At the MACE-MPA-0 (machine-learned potential) level, hexagonal ordered Zr₀.₇₅Ti₀.₂₅Sb [P-6m2] (P-6m2 ordering, 0% unlike pairs) shows an energy difference ΔE with respect to the P3m1 ordered configuration of 2.004 meV atom⁻¹.
According to PET-MAD-S 1.6+D3(BJ) (machine-learned potential), XeF4 [I4/m] has a bulk modulus K of 17 GPa.
At the HSE06 level, cubic Y₃Al [Pm-3m] shows a DOS near E_F (about ±0.4 eV) of 0.899 states/eV per atom.
According to PBEsol, tetragonal LaPd₂Al₂ [P4/nmm] (ε_biax = +1.5% in the (001) plane) has a lowest zone-centre optic mode frequency (negative when imaginary) of 42.21 1/cm.
At the r2SCAN level, CoPtPd2 [I-4m2] shows a volume of 14.2 A^3/atom.
At the r2SCAN level, cubic AgBSi₄N₄ [P-43m] shows a hole eff. mass (directional harmonic avg.) of 1.181 m_0.
According to HSE06, cubic MoMnIrGe [F-43m] (remark: doubtful: it includes the strain energy of another functional's geometry) has a formation energy of -0.27 eV per atom.
Measurements on Nb6.5Ni6.5 (alloy, R-3m) find a formation enthalpy of -293.8 kJ/mol (calorimetry). According to RPA@r²SCAN, NbNi [P4/mmm] has a formation energy of -0.14 eV per atom.
At the r²SCAN+D3(BJ) level, Hf2VSSe5 [P3m1] shows a formation energy of -1.31 eV per atom.
At the r2SCAN level, PtAlO4 [Pmmm] shows a volume of 10.1 A^3/atom.
At the rev-vdW-DF2 level, N2O [Pnma] (remark: doubtful) shows a hole eff. mass (directional harmonic avg.) of 7.459 m_0.
According to rVV10, C4H8N10O8 [P-1] (-0.8% biaxial strain in the (010) plane) has an energy relative to the unstrained structure of 0.128 meV atom⁻¹ and an average in-plane normal stress (+ tensile, − compressive) of -0.262 GPa.